formula	space group	measured	functional	atomic volume [Å³ per atom]
hexagonal Na3Sb	P63/mmc	volume = 29.48 Å³/atom (diffraction)	r²SCAN	29.0
ordered PbS0.5Se0.5	P4/mmm	-	GGA-PBEsol	27.1